Simulation summary

CdZnTe2 (I-42d)
functional: r²SCAN
electronic dielectric permittivity ε_el (r2SCAN meta-GGA): 7.70

MgSiO3 post-perovskite (Cmcm)
functional: r²SCAN
electronic dielectric permittivity ε_el (r2SCAN meta-GGA): 3.18
lab value: MgSiO3 (Pbca): electronic permittivity 2.66 (along c, 60 K, polarised infrared reflectance)

LiSrCuSiS4 (Pc)
functional: r²SCAN
electronic dielectric permittivity ε_el (r2SCAN meta-GGA): 4.97

HfZr2TiO8 (P21)
functional: r²SCAN
electronic dielectric permittivity ε_el (r2SCAN meta-GGA): 5.25

HfSnO4 (Pmmm)
functional: r²SCAN
electronic dielectric permittivity ε_el (r2SCAN meta-GGA): 4.22

CsAgTe (P63/mmc)
functional: r²SCAN
electronic dielectric permittivity ε_el (r2SCAN meta-GGA): 6.28

ScSbO4 (I41md)
functional: r²SCAN
electronic dielectric permittivity ε_el (r2SCAN meta-GGA): 4.24

y-Y2Si2O7
functional: r²SCAN
electronic dielectric permittivity ε_el (r2SCAN meta-GGA): 3.10

Si3As4 (I-42m)
functional: r²SCAN
electronic dielectric permittivity ε_el (r2SCAN meta-GGA): 12.97

ZnGa2GeN4 (Pc)
functional: r²SCAN
electronic dielectric permittivity ε_el (r2SCAN meta-GGA): 5.48

Mg2GaNbO6 (R3)
functional: r²SCAN
electronic dielectric permittivity ε_el (r2SCAN meta-GGA): 3.95

MgB2Se4 (I-4)
functional: r²SCAN
electronic dielectric permittivity ε_el (r2SCAN meta-GGA): 6.26

HgSnF6 (P-1)
functional: r²SCAN
electronic dielectric permittivity ε_el (r2SCAN meta-GGA): 2.73

ZnAl2SiN4 (P-42m)
functional: r²SCAN
electronic dielectric permittivity ε_el (r2SCAN meta-GGA): 4.58

Cs3Al3OSe4S (P-1)
functional: r²SCAN
electronic dielectric permittivity ε_el (r2SCAN meta-GGA): 3.32

BeP2 (Pna21)
functional: r²SCAN
electronic dielectric permittivity ε_el (r2SCAN meta-GGA): 8.42

Al2Ti2GeO9 (R-3c)
functional: r²SCAN
electronic dielectric permittivity ε_el (r2SCAN meta-GGA): 4.60

NaSiB3 (Pnma)
functional: r²SCAN
electronic dielectric permittivity ε_el (r2SCAN meta-GGA): 10.26

YNbO3 (Pca21)
functional: r²SCAN
electronic dielectric permittivity ε_el (r2SCAN meta-GGA): 6.94

BaGeSi (P21/m)
functional: r²SCAN
electronic dielectric permittivity ε_el (r2SCAN meta-GGA): 10.90

InGe2P (Pmn21)
functional: r²SCAN
electronic dielectric permittivity ε_el (r2SCAN meta-GGA): 13.50

Ag3Sn5P6 (I-43m)
functional: r²SCAN
electronic dielectric permittivity ε_el (r2SCAN meta-GGA): 15.53

WAsS2 (P3)
functional: r²SCAN
electronic dielectric permittivity ε_el (r2SCAN meta-GGA): 10.02

Mg4Si3As6Te (R3)
functional: r²SCAN
electronic dielectric permittivity ε_el (r2SCAN meta-GGA): 8.36